Computed values

- orthorhombic GeSb2Se2Te2 in Imm2, #44: DFT (PBEsol) cell volume per atom 29.4 A^3/atom
- orthorhombic CoMnNiS4 in Imma, #74: MACE-MPA-0 (machine-learned potential) cell volume per atom 15.3 A^3/atom
- orthorhombic AgGaTe2 in Fdd2, #43: DFT (PBEsol) cell volume per atom 29.8 A^3/atom; vs measured: AgGaTe2 (I-42d): volume 29.51 Å³/atom (diffraction)
- orthorhombic Mn2Fe3Co3 in Pmm2, #25, +1.2% uniaxial strain along [100]: DFT (PBEsol) (remark: doubtful) cell volume per atom 10.1 A^3/atom
- monoclinic In3GaP2As2 in Cm, #8, +0.5% uniaxial strain along [010]: DFT (PBEsol) cell volume per atom 25.4 A^3/atom
- rhombohedral InGaAl2Se6 in R3, #146: DFT (PBE) cell volume per atom 22.8 A^3/atom
- monoclinic Ni3Ag3Sn2 in Pm, #6: DFT (PBEsol) cell volume per atom 16.8 A^3/atom
- ThCr2Si2-type BaRu2As2: DFT (PBE) cell volume per atom 21.7 A^3/atom
- tetragonal PtNiCu6 in P4/mmm, #123, +3% biaxial strain in the (001) plane: PET-OMat-S (machine-learned potential) cell volume per atom 12.3 A^3/atom
- In2AlNSb2 in P3m1: PBE+D4 cell volume per atom 26.0 A^3/atom
- cubic KCdF3 in Pm-3m: PET-OMat-S (machine-learned potential) cell volume per atom 17.8 A^3/atom; vs measured: KCdF3 (Pnma): volume 16.13 Å³/atom (diffraction)
- 2H-ZnSe: DFT-LDA cell volume per atom 21.8 A^3/atom; vs measured: volume 22.39 Å³/atom (diffraction)
- rhombohedral SrZrO3 in R3m, #160: CHGNet 0.3.0 (machine-learned potential) cell volume per atom 14.9 A^3/atom; vs measured: SrZrO3 (Pnma): volume 13.79 Å³/atom (diffraction)
- HfTa3Si4 in Pmmm, at 5 GPa: DFT (PBEsol) cell volume per atom 15.3 A^3/atom
- monoclinic ordered Zr0.4Ti0.6N in C2/m, #12, +1.2% uniaxial strain along [001]: SevenNet-l3i5 (machine-learned potential) cell volume per atom 10.8 A^3/atom
- rhombohedral Sc2AlGaO6 in R3, #146: DFT (PBEsol) cell volume per atom 10.3 A^3/atom
- rhombohedral NaYbS2 in R-3m, #166, -1% uniaxial strain along [0001]: DFT (PBEsol) cell volume per atom 21.1 A^3/atom; vs measured: unstrained NaYbS2 (R-3m): volume 21.68 Å³/atom (293 K, diffraction)
- orthorhombic CoAgCu2 in Pmm2, #25, -1.6% uniaxial strain along [001]: DFT (PBEsol) cell volume per atom 12.5 A^3/atom
- beta-CuCl: DFT (PBE) cell volume per atom 19.9 A^3/atom; vs measured: volume 21.25 Å³/atom (diffraction)
- tetragonal TaNiAl2 in I4/mmm, #139, at 1.5 GPa: optB88-vdW cell volume per atom 14.8 A^3/atom
- cubic ZrN: DFT (PBE) cell volume per atom 12.2 A^3/atom; vs measured: volume 11.99 Å³/atom (diffraction)
- cubic Hf3InN4 in Pm-3m, #221: DFT (PBEsol) cell volume per atom 11.8 A^3/atom
- cubic BaPbLaPO6 in F-43m, #216, +1% biaxial strain in the (001) plane: CHGNet 0.3.0 (machine-learned potential) cell volume per atom 14.2 A^3/atom
- Li3AuO in Pm-3m: SevenNet-0 (machine-learned potential) cell volume per atom 13.3 A^3/atom
- cubic TiW in Pm-3m, #221, +0.5% biaxial strain in the (001) plane: PET-OMAD-S (machine-learned potential) cell volume per atom 15.5 A^3/atom
- W2MoO9 in Cmmm: PET-MAD-S 1.6 (machine-learned potential) cell volume per atom 14.9 A^3/atom
- trigonal Hf3Mo3C2N4 in P3m1, #156: DFT (r2SCAN) cell volume per atom 11.2 A^3/atom
- tetragonal PbLaScO4 in I4mm, #107, -1.5% uniaxial strain along [001]: SevenNet-0 (machine-learned potential) cell volume per atom 15.2 A^3/atom
- tetragonal NbTiO4 in I-4m2, #119: DFT (r2SCAN) cell volume per atom 12.4 A^3/atom
- cubic CsPbF3 in Pm-3m, #221, -0.75% biaxial strain in the (001) plane: MACE-MPA-0 (machine-learned potential) cell volume per atom 23.4 A^3/atom; vs measured: unstrained CsPbF3 (Pm-3m): volume 22.12 Å³/atom (diffraction)
- Janus SnSSe in P3m1, +1.5% biaxial strain in the (0001) plane: DFT-LDA cell volume per atom 23.2 A^3/atom
- ReCl6 in R-3, at 4 GPa: rev-vdW-DF2 cell volume per atom 20.6 A^3/atom